compound & space group & case & experimental value & theory & remark & result \\
\hline
YScGaN$_3$ & Pm & - & - & DFT (PBE) & - & computed smallest valence-to-conduction band gap at the same k-point 1.119 eV \\
body-centered tetragonal zinc oxide & - & - & ZnO (P63mc): volume = 11.90 Å³/atom (293 K, diffraction) & vdW-DF2 & - & cell volume per atom 13.6 Å3/atom \\
SrHfO3 & P4/mbm & - & SrHfO3 (monoclinic): formation enthalpy = -1827 kJ/mol, or -3.787 eV/atom & DFT (r2SCAN) & - & E$_f$ -3.74 eV/atom \\
ordered Ba$_{0.5}$Ca$_{0.5}$FCl & P4mm & - & - & PBE+D3 & - & directionally averaged hole effective mass (harmonic mean) 1.457 m0 \\
LiPd$_3$ & Pm$\bar{3}$m & same cell size and shape as LiAu$_3$ & - & LDA (VWN) & - & computed band gap E$_g$ 0.00 eV \\
ordered Hf$_{0.5}$Zr$_{0.5}$VSi$_2$ & Pmm2 & under an applied pressure of 5 GPa & - & DFT (PBEsol) & - & computed band gap E$_g$ 0.00 eV \\
K2TaVO6 & P4mm & - & - & MACE-MPA-0 (machine-learned potential) & without LO-TO splitting & top zone-centre optical mode 924 1/cm \\
InGaScN3 & I4mm & - & - & DFT (PBE) & - & a-axis length 3.107 Å; unit-cell parameter c 15.00 Å; ρ 6.227 g/cm^3; nearest-neighbor distance averaged over all atoms 2.121 Å \\
GeSi$_2$N$_4$ & Pm & -3% uniaxial deformation along [001] & - & AM05 & - & electron band mass 0.41 m0 \\
ordered Ge$_{0.3}$Si$_{0.7}$ & Imm2 & - & - & Tersoff (force field) & - & Debye temperature from elastic constants 488.5 K \\
GeSi$_{13}$ & R3 & - & - & DFT (LDA) & - & directionally averaged hole effective mass (harmonic mean) 0.218 m0 \\
Hf2ZrTiO8 & I-42m & +2% uniaxial strain along [110] & - & DFT (PBEsol) & doubtful: the result may have an error that comes from the set-up or the analysis & electron band mass 2.76 m0 \\
TaTi$_3$Si$_2$Ge$_2$ & Pmmm & - & - & MACE-MPA-0 (machine-learned potential) & without LO-TO splitting & top zone-centre optical mode 330 1/cm \\
hexagonal hafnium diboride & - & - & volume = 9.90 Å³/atom (diffraction) & DFT (PBE) & - & cell volume per atom 9.9 Å3/atom \\
Ti$_2$CO$_2$ & I$\bar{4}$m2 & +3% uniaxial deformation along [100] & - & PET-MAD-S 1.6 (machine-learned potential) & - & lowest zone-centre optic mode frequency (negative when imaginary) 161.4 1/cm \\
GeTe (germanium telluride) & P6$_3$/mmc & - & - & DFT (PBE) & doubtful & density of states N(E) averaged over approximately E$_F$ ± 0.2 eV 0.112 states/eV per atom \\
TiGeO$_4$ & F$\bar{4}$3m & - & - & DFT (PBE) & - & cell volume per atom 23.1 Å3/atom \\
ordered Hf$_{0.5}$Ti$_{0.5}$Ge & Cmmm & - & - & MS2 & - & density of states N(E) averaged over approximately E$_F$ ± 0.2 eV 0.432 states/eV per atom \\
2H-tungsten ditelluride & - & - & - & DFT (r2SCAN) & - & computed smallest valence-to-conduction band gap at the same k-point 0.992 eV \\
La$_2$Cu$_2$ZnSn & Pc & - & - & DFT (PBEsol) & - & E$_f$ -0.37 eV/atom \\
Sc$_2$InHf$_2$N$_5$ & R$\bar{3}$m & under an applied pressure of 12 GPa & - & DFT (PBE) & - & ΔV/V$_0$ -7.263 % \\
Na$_2$ZnSnO$_4$ & P1 & - & - & r2SCAN0 & - & computed band gap E$_g$ 4.18 eV \\
NbSSe & - & sheet & - & DFT (PBE) & - & density of states N(E) averaged over approximately E$_F$ ± 0.2 eV 0.931 states/eV per atom; average in-plane Young's modulus Y$_{2D}$ 84.90 N/m \\
In$_2$GaAs$_3$ & P3m1 & - & - & DFT (PBEsol) & - & cell volume per atom 26.4 Å3/atom \\